SrMgTi2N4 (P4mm) was studied in GGA-PBEsol (remark: without LO-TO splitting), where its highest zone-center phonon equals 839 cm⁻¹.
Within BEEF-vdW, Cs2HgBr (Cmcm, orthorhombic) is found to have a formation energy of -1.1 eV per atom.
Cs2SeSO5 (P1, triclinic) was studied in HSE, where its formation energy equals -1.4 eV per atom.
InGa4Al2Sb7 (R3m) was studied in r²SCAN, where its volume equals 30 Å³ per atom.
Within WC, L10 FePt (P4/mmm, tetragonal) (at 3 GPa) is found to have a magnetic moment of 1.6 μB per atom. When FePt (P4/mmm) at ambient pressure is measured, the net moment is 1.7 μB/atom.
Within GGA-PBEsol, Hg2Mg3ZnS6 (Cm, monoclinic) is found to have a shear modulus (Hill average) of 17.89 GPa, a Young's modulus (Hill average) of 48.86 GPa, a highest zone-centre vibration of the computed cell of 353.4 cm⁻¹, an energy of mixing from HgZn2S3 and HgMg2S3 in the R3m structure of 4.509 meV/atom, a Poisson's ratio (Hill average) of 0.366 and a longitudinal speed of sound in a polycrystal of 4.368 km/s.
Within HISS, WCrSi2C4 (P3m1) (on the lattice of WMoSi2C4) is found to have a computed band gap of 0.0 eV.
MgLuNi2P2 (P-3m1, trigonal) was studied in HSEsol, where its volume equals 15 Å³ per atom.